Calculated properties

Q: What does G0W0 from r2SCAN give for GdFeO3-type barium zirconium trisulfide (start: r²SCAN)?
A: The G0W0-corrected r2SCAN minimum direct band gap is 2.13 eV and the G₀W₀/r²SCAN gap difference Eg(direct) − Eg(fundamental) is 0.00 eV.
When BaZrS3 (Pnma) is measured, the band gap is 1.94 eV (powder).

Q: What does r2SCAN+U+rVV10 give for Cr2VO6H3 (Cm, monoclinic)?
A: The largest atom-resolved magnetic moment is 2.42 μ_B, the Js is 0.00 T and the min(E_non-FM) − EFM is -7 meV per magnetic atom.

Q: What does r2SCAN give for Heusler AlZrCo2?
A: The largest atom-resolved magnetic moment is 1.26 μ_B, the Js is 0.00 T, the modulus of the electron spin polarization P(EF) is 0.0 % and the min(E_non-FM) − EFM is -52 meV per magnetic atom.
Measurements on AlZrCo2 (Fm-3m) find a saturation moment per atom of 0.152 μB (at 4.2 or 5 K).

Q: What does r2SCAN give for Pb2EuCaLi4 (P4/mmm, tetragonal)?
A: The average volume per atom is 22.0 Å³/atom.

Task: estimate the PBE result for TlPd2Li (Fm-3m, cubic).
Answer: average volume per atom 16.7 Å³/atom

Task: estimate the r2SCAN result for Bi3NaO4Cl2 (Amm2, orthorhombic).
Answer: ΔEf -1.52 eV/atom

Q: What does r2SCAN+rVV10 give for V2Nb4K4O17 (P-3m1, trigonal)?
A: The crystallographic density Dx is 3.96 g/cm^3, the energy above the convex hull of competing phases is 30 meV atom⁻¹ and the cohesive energy is 6.03 eV/atom.

Task: estimate the r2SCAN+rVV10 result for Co2O2(SO4)·3H2O (Cc, monoclinic).
Answer: crystallographic density Dx 3.40 g/cm^3 and cohesive energy 4.13 eV/atom

Q: What does r2SCAN+U give for VCrO3F (P1, triclinic)?
A: The ΔEf is -2.53 eV/atom.

Task: estimate the r2SCAN+rVV10 result for NbTlOBr4 (C2, monoclinic).
Answer: crystallographic density Dx 5.55 g/cm^3, energy above the convex hull of competing phases -24 meV atom⁻¹ and cohesive energy 3.97 eV/atom

Q: What does PBEsol give for InAg3Tl2Te4 (Pmn2_1, orthorhombic)?
A: The theoretical bandgap energy is 0.34 eV.

Task: estimate the r2SCAN result for Ga4Au3IrLa2 (P-4m2, tetragonal).
Answer: average volume per atom 20.3 Å³/atom

Task: estimate the r2SCAN result for OsIrB2 (P-6m2).
Answer: ΔEf -0.22 eV/atom

Q: What does PBE give for AgCaAs (Pnma, orthorhombic)?
A: The ΔEf is -0.78 eV/atom.

Task: estimate the r2SCAN result for CdS2O7 (cadmium pyrosulfate) (P1, triclinic).
Answer: total magnetic moment per atom 0.00 μ_B/atom

Q: What does r2SCAN give for Sn3Ru5Mg2 (P4/mmm, tetragonal)?
A: The ΔEf is -0.05 eV/atom.